DFT results

When cubic ScCoRuSi [F-43m] is calculated with DFT-r2SCAN, the mean E_vac for a set of vacancies is 1.29 eV.

When τ-Ni21B6Sb2 is calculated with DFT-r2SCAN, the atomic volume is 10.0 Å³/atom. Experiment gives Ni21B6Sb2 (Fm-3m) a volume of 10.22 Å³/atom (diffraction).

We ran DFT-r2SCAN on rhombohedral KSc2TiO4 [R-3m] (spin polarisation off) and found that its atomic volume is 11.9 Å³/atom.

When the (111) surface of tetragonal Li3AlSb2 [I-42d] is calculated with DFT-r2SCAN, the surface energy σ is 0.50 J/m².